Simulation summary

tiemannite (HgSe), Hg-site Cr, 1/16 substitution
functional: r2SCAN
a-axis lattice constant: 6.160 Å
⟨dNN⟩ (dopant site, 4-fold coordination): 2.501 Å
relative change in volume per atom: -1.144 %

Ga4Al4N5As3 [Cm], neutral Ga-on-As antisite defect (next to 4 Ga), 32-atom cell, μi = μi(pure element)
functional: HSE06
remark: doubtful: it includes the strain energy of another functional's geometry
defect formation enthalpy ΔHf: 1.59 eV

Ga4AlN3P2 [C2], (1 0 0)-oriented surface, film 7.7 angstroms in thickness
functional: PBEsol
remark: doubtful: the cells may differ in a second way, such as a distortion that only some of them made, so their differences needn't come from the stated change
ionisation energy: 5.44 eV

Sc2MnS4 [I4_1/amd]
functional: N12-SX
remark: not the ground state
theoretical width of the largest electronic gap close to EF: 1.563 eV
theoretical energy gap between occupied and unoccupied states: 1.563 eV
maximum local spin moment: 4.274 Bohr magnetons
lab value: Sc2MnS4 (cubic spinel, Fd-3m): ordered moment = 5.27 μB (single crystal, for Mn, 1.38 K, single-crystal neutron diffraction refinement)